DFT results

crystal & symmetry & system & method & remark & atomic volume [A^3/atom] & observed \\
\hline
GaBaNaF₆ & P312 & - & DFT (PBE) & - & 16.8 & - \\
Pt6GeSi2 & P31m & at 2 GPa & MS2 & doubtful & 14.5 & - \\
Sn₂GeSi₅ & Cm & +1% uniaxial strain along [100] & DFT (PBE) & - & 24.6 & - \\
MoWS₄ & P6̄m2 & +2.25% biaxial strain in the (0001) plane & GFN1-xTB (tight binding) & doubtful: it relaxed to a cell whose proportions differ from the given one's by over 8% & 18.0 & - \\
chromia (Cr₂O₃) & R3̄c & +0.75% uniaxial strain along [11-20] & rigid-ion Morse (force field) & - & 9.8 & unstrained Cr2O3 (R-3c): volume 9.64 Å³/atom (diffraction) \\
GaAlN2 & R3m & +2% biaxial strain in the (0001) plane & DFT-LDA & - & 11.0 & - \\
HfWSe₄ & Pmn2₁ & - & rev-vdW-DF2 & - & 22.4 & - \\
FeAl₃ & Pm3̄m & -2.4% biaxial strain in the (110) plane & MEAM (force field) & - & 14.3 & - \\
Pb₃Si₃P₈ & P6̄ & - & PET-OMat-S (machine-learned potential) & - & 26.9 & - \\
zinc germanium nitride (ZnGeN₂) & R3̄m & - & DFT-LDA & - & 9.2 & ZnGeN2 (Pna21): volume 11.40 Å³/atom (diffraction) \\
CaRb₂H₂Cl₂ & P4/mmm & - & DFT-LDA & - & 26.5 & - \\
CuZn2AlSe4 & I-42m & - & PET-OMat-S (machine-learned potential) & - & 22.9 & - \\